DFT results

HfTiIr$_{2}$Co$_{2}$Ga$_{2}$ [P$\bar{4}$m2, tetragonal] by DFT-HSE06 → net magnetization 0.2 μ_B/atom
UBiTe [P4/nmm], +2% biaxial strain in the (001) plane by HISS → net magnetization 1.0 μ_B/atom [expt.: unstrained UBiTe (P4/nmm): saturation moment per atom 0.7333 μB (single crystal, along c, 2 K, VSM magnetisation against field)]
CaRuNi$_{3}$O$_{8}$ [R$\bar{3}$m, rhombohedral] by DFT-PBEsol → net magnetization 0.1 μ_B/atom
U3O8 [P-62m] by DFT-HSE06 → net magnetization 0.2 μ_B/atom
CoCu2In4 [R-3m] by DFT-r2SCAN → net magnetization 0.2 μ_B/atom
Y2NiO4 [Cmce] by PBE+U → net magnetization 0.0 μ_B/atom
CuCr2S4 [Fd-3m], started as Fd-3m by DFT-PBEsol → net magnetization 0.7 μ_B/atom [expt.: saturation moment per atom 0.71 μB (spinel)]
VCrCl4I2 [C2/m] by CAM-B3LYP (remark: not the ground state) → net magnetization 0.6 μ_B/atom
IrNi5 [P-62m], at 16 GPa by HSEsol (remark: doubtful: the cell isn't fully relaxed) → net magnetization 0.8 μ_B/atom
MgFePdPt [Pmma, orthorhombic], Pmma site ordering, fraction of unlike pairs = 100% by TM → net magnetization 0.9 μ_B/atom
Ru$_{3}$CoCu$_{6}$Al$_{2}$ [Cm, monoclinic] by r2SCAN+rVV10 → net magnetization 0.2 μ_B/atom
UAsTe [P4/nmm], +4.5% biaxial strain in the (001) plane by AM05+SOC → net magnetization 0.6 μ_B/atom [expt.: unstrained UAsTe (I4/mmm): saturation moment per atom 0.43 μB (magnetization)]
NpOSe [P4/nmm, tetragonal], uniaxial strain ∥ [100]: +1.6% by DFT-PBEsol → net magnetization 1.0 μ_B/atom
MnRhNiIn [Pmmm] by DFT-PBEsol → net magnetization 1.1 μ_B/atom
HfFeCo4 [F-43m] by DFT-PBEsol → net magnetization 1.2 μ_B/atom
Y$_{2}$Fe$_{3}$Al [R$\bar{3}$m, rhombohedral] by optPBE-vdW → net magnetization 0.0 μ_B/atom
Ce$_{2}$PdIn$_{8}$ [P4/mmm, tetragonal] by mTASK → net magnetization 0.2 μ_B/atom
FeZnPb$_{2}$O$_{6}$ [R3, rhombohedral] by DFT-r2SCAN → net magnetization 0.4 μ_B/atom
NaSr$_{2}$Fe$_{2}$N$_{3}$ [C2/c, monoclinic] by DFT-r2SCAN → net magnetization 0.0 μ_B/atom
PtCo$_{3}$ [Pm$\bar{3}$m, cubic], -2.4% biaxial strain in (110), no Poisson relaxation by DFT-r2SCAN → net magnetization 1.5 μ_B/atom
Cd$_{4}$MnS$_{4}$Se [I$\bar{4}$, tetragonal], ferromagnetic by DFT-PBEsol → net magnetization 0.5 μ_B/atom
CrB-type manganese monoboride, +1% (001) biaxial strain by DFT (LDA) → net magnetization 0.8 μ_B/atom [expt.: unstrained MnB (Cmcm): saturation moment per atom 0.77 μB (10 K, vibrating-sample magnetometry)]
MoIr$_{3}$Co$_{2}$ [P$\bar{6}$m2, hexagonal], using the MoCu$_{3}$Co$_{2}$ cell parameters by DFT-PBEsol → net magnetization 0.5 μ_B/atom
IrNi$_{7}$ [Fm$\bar{3}$m, cubic], uniaxial strain ∥ [001]: -1.5% by DFT-PBEsol → net magnetization 0.5 μ_B/atom
RbRuF6 [R-3m] by DFT-PBEsol → net magnetization 0.4 μ_B/atom
LiCrTe$_{2}$ [P$\bar{3}$m1, trigonal], spin spiral, turn angle 120° by DFT (LDA) → net magnetization 0.0 μ_B/atom
Ni$_{7}$Sn [P$\bar{6}$m2, hexagonal], -3.6% biaxial strain in (0001), no Poisson relaxation by DFT-PBEsol → net magnetization 0.2 μ_B/atom
MnPdP [P$\bar{6}$2m, hexagonal], parallel magnetic moments by DFT-r2SCAN → net magnetization 1.3 μ_B/atom
Fe$_{5}$Co$_{2}$Ni [I4/mmm, tetragonal], -1% (001) biaxial strain by DFT-PBEsol → net magnetization 2.2 μ_B/atom
ZrMnZn$_{3}$Hg [R3m, rhombohedral], +2.4% strain along the [0001] axis, no transverse cell relaxation by DFT-r2SCAN → net magnetization 0.4 μ_B/atom
Ti$_{8}$Co$_{6}$PdPt [P2/m, monoclinic] by DFT-r2SCAN → net magnetization 0.4 μ_B/atom
C$_{30}$H$_{15}$IN$_{9}$ [P1, triclinic] by vdW-DF2 → net magnetization 0.0 μ_B/atom